Calculated properties

[PBE] orthorhombic IrSi: volume = 14.4 Å³/atom; vs measured: volume 13.99 Å³/atom (diffraction)
[PET-OMat-S (machine-learned potential)] hexagonal Mg2Pt in P6_222, (10-10)-plane biaxial strain: -1%: volume = 18.9 Å³/atom